At the DFT-HSE06 level, Zn$_{3}$Mo$_{2}$O$_{9}$ [P2$_{1}$/m] shows a calculated maximum gap around the Fermi energy of 4.476 eV and a calculated E$_{LUMO}$ − E$_{HOMO}$ of 4.476 eV.
According to DFT-HSE06, a beryllium-on-magnesium substitution in MgTe$_{2}$ (magnesium ditelluride) [Pnnm] (1 out of 16) has a calculated maximum gap around the Fermi energy of 1.395 eV and a calculated E$_{LUMO}$ − E$_{HOMO}$ of 1.395 eV.
At the DD-r2SCANH level, Cu2InAlO4 [Pmma] shows a calculated maximum gap around the Fermi energy of 2.913 eV and a calculated E$_{LUMO}$ − E$_{HOMO}$ of 2.913 eV.
According to r2SCAN+D4, a neutral vacancy on the indium sublattice in InGaTe$_{3}$ [P1] (30-atom host supercell) has a calculated maximum gap around the Fermi energy of 1.049 eV and a calculated E$_{LUMO}$ − E$_{HOMO}$ of 0.000 eV.
At the CAM-B3LYP level, GeBi2Te4 [R-3m] (remark: doubtful: the result may have an error that comes from the set-up or the analysis) shows a calculated maximum gap around the Fermi energy of 2.824 eV and a calculated E$_{LUMO}$ − E$_{HOMO}$ of 2.824 eV. As measured, it has a band gap of 0.2 eV.
At the HISS level, Ga4P2AsSb [P2221] shows a calculated maximum gap around the Fermi energy of 1.671 eV and a calculated E$_{LUMO}$ − E$_{HOMO}$ of 1.671 eV.
According to DFT-HSE06, Cu$_{2}$CdSiSSe$_{3}$ [Cm] has a calculated maximum gap around the Fermi energy of 1.692 eV and a calculated E$_{LUMO}$ − E$_{HOMO}$ of 1.692 eV.
According to DFT-HSE06, LaYCu$_{2}$O$_{2}$Te$_{2}$ [P4mm] has a calculated maximum gap around the Fermi energy of 1.998 eV and a calculated E$_{LUMO}$ − E$_{HOMO}$ of 1.998 eV.
At the DD-r2SCANH level, Te substituting for Br in Cs2NiBrCl5 [I4mm] (1 in 4) (remark: doubtful) shows a calculated maximum gap around the Fermi energy of 0.784 eV and a calculated E$_{LUMO}$ − E$_{HOMO}$ of 0.784 eV.
According to r2SCAN0, La3AuS6 [P-1] has a calculated maximum gap around the Fermi energy of 2.545 eV and a calculated E$_{LUMO}$ − E$_{HOMO}$ of 2.545 eV.
At the DFT-HSE06 level, Ba$_{3}$Ga$_{3}$Si$_{2}$NbO$_{14}$ [P321] shows a calculated maximum gap around the Fermi energy of 5.252 eV and a calculated E$_{LUMO}$ − E$_{HOMO}$ of 5.252 eV.
At the DFT-HSE06 level, As substituting for S in AgHgSBr [Pmma] (1 in 8) shows a calculated maximum gap around the Fermi energy of 1.603 eV and a calculated E$_{LUMO}$ − E$_{HOMO}$ of 0.000 eV.
At the RS-DDH level, a neutral O vacancy (next to 1 Cd, 2 In and 1 Mg) in MgCdIn4O8 [C2/m] (28-atom cell) shows a calculated maximum gap around the Fermi energy of 1.834 eV and a calculated E$_{LUMO}$ − E$_{HOMO}$ of 1.834 eV.
According to TM, PtS (platinous sulfide) [P4$_{2}$/m] has a calculated maximum gap around the Fermi energy of 0.333 eV and a calculated E$_{LUMO}$ − E$_{HOMO}$ of 0.333 eV. Measurements on PtS (P42/mmc) find an optical gap of 0.8 eV (300 K, direct).
According to DFT-HSE06, a vanadium-on-titanium substitution in Sr$_{3}$TiO$_{5}$ [I4/mcm] (1 out of 4) has a calculated maximum gap around the Fermi energy of 2.685 eV, a calculated E$_{LUMO}$ − E$_{HOMO}$ of 2.685 eV, a net spin magnetization integrated over the cell of 1 μ_B and a largest on-site spin moment of 0.766 μ_B.
According to DFT-HSE06, a bromine-on-iodine substitution in SrCaPI [R3m] (25% Br doping) has a calculated maximum gap around the Fermi energy of 2.402 eV and a calculated E$_{LUMO}$ − E$_{HOMO}$ of 2.402 eV.
At the AM05 level, an arsenic-on-nitrogen substitution in Ba$_{2}$NH (barium hydride nitride) [P$\bar{3}$m1] (1 out of 9) shows a calculated maximum gap around the Fermi energy of 1.526 eV and a calculated E$_{LUMO}$ − E$_{HOMO}$ of 1.526 eV.
At the HSE06+D3(BJ) level, an indium-on-selenium substitution (site 2 of 2) in GaSe (gallium monoselenide) [P$\bar{6}$m2] (1 out of 16) (remark: doubtful) shows a calculated maximum gap around the Fermi energy of 0.300 eV. When undoped GaSe (P-6m2) is measured, the band gap is 1.99 eV (micro-photoluminescence peak at room temperature).
At the DFT-HSE06 level, neutral antisite cadmium on the zinc sublattice (site 1 of 3) in ordered Cd$_{0.625}$Zn$_{0.375}$Se [Cm] (32-atom host supercell) shows a calculated maximum gap around the Fermi energy of 1.705 eV and a calculated E$_{LUMO}$ − E$_{HOMO}$ of 1.705 eV.
At the DFT-r2SCAN level, a cadmium-on-gallium substitution in hexagonal YGaO$_{3}$ [P6$_{3}$cm] (1 out of 6) shows a calculated maximum gap around the Fermi energy of 3.196 eV and a calculated E$_{LUMO}$ − E$_{HOMO}$ of 0.360 eV.
According to HISS, CaAl$_{2}$B$_{2}$O$_{7}$ [R32] has a calculated maximum gap around the Fermi energy of 7.426 eV and a calculated E$_{LUMO}$ − E$_{HOMO}$ of 7.426 eV.
According to DFT-HSE06, a tellurium-on-arsenic substitution in ordered In$_{0.75}$Al$_{0.25}$As [I$\bar{4}$2m] (1 out of 16) has a calculated maximum gap around the Fermi energy of 0.793 eV and a calculated E$_{LUMO}$ − E$_{HOMO}$ of 0.000 eV.
According to r2SCAN0, chalcopyrite CuBSe$_{2}$ has a calculated maximum gap around the Fermi energy of 3.222 eV and a calculated E$_{LUMO}$ − E$_{HOMO}$ of 3.222 eV.
According to TM, Cs$_{2}$PdSb$_{2}$ [C2/c] has a calculated maximum gap around the Fermi energy of 0.896 eV and a calculated E$_{LUMO}$ − E$_{HOMO}$ of 0.896 eV.
According to DFT-HSE06, an iron-on-manganese substitution in spinel manganese(IV) oxide (1 out of 8) (remark: not the ground state) has a calculated maximum gap around the Fermi energy of 2.909 eV, a calculated E$_{LUMO}$ − E$_{HOMO}$ of 2.909 eV, a net spin magnetization integrated over the cell of 23 μ_B and a largest on-site spin moment of 3.034 μ_B. When undoped MnO2 (β, P42/mnm) is measured, the band gap is 0.26 eV.
According to DFT-HSE06, a cadmium-on-gallium substitution in Ga$_{2}$SnTe [I$\bar{4}$2d] (6.25% Cd doping) has a calculated maximum gap around the Fermi energy of 0.264 eV and a calculated E$_{LUMO}$ − E$_{HOMO}$ of 0.000 eV.
At the r2SCAN+D3(BJ) level, MgZn$_{3}$S$_{3}$Te [Pm] shows a calculated maximum gap around the Fermi energy of 1.749 eV and a calculated E$_{LUMO}$ − E$_{HOMO}$ of 1.749 eV.
According to DFT-HSE06, a neutral vacancy on the nitrogen sublattice (next to 6 In) in Sc$_{2}$In$_{2}$GaN$_{5}$ [R$\bar{3}$m] (30-atom host supercell) has a calculated maximum gap around the Fermi energy of 1.403 eV and a calculated E$_{LUMO}$ − E$_{HOMO}$ of 0.000 eV.
At the DFT-HSE06 level, an iridium-on-gallium substitution (site 2 of 2) in CaGa$_{4}$O$_{7}$ [C2/c] (1 out of 8) shows a calculated maximum gap around the Fermi energy of 2.047 eV and a calculated E$_{LUMO}$ − E$_{HOMO}$ of 2.047 eV.
According to r2SCAN0, a zinc-on-lithium substitution in ferroelectric lithium metaniobate (1 out of 8) (remark: doubtful: the k-mesh, or the interpolation on it, may be too coarse) has a calculated maximum gap around the Fermi energy of 4.658 eV. As measured, undoped LiNbO3 (R3c) has an optical gap of 3.8 eV (single crystal, onset of fundamental absorption, approximate).
According to r2SCAN+rVV10, RbTe [P$\bar{6}$2m] has a calculated maximum gap around the Fermi energy of 0.699 eV and a calculated E$_{LUMO}$ − E$_{HOMO}$ of 0.699 eV.
At the HISS level, InGa3S4 [R3m] shows a calculated maximum gap around the Fermi energy of 2.505 eV and a calculated E$_{LUMO}$ − E$_{HOMO}$ of 2.505 eV.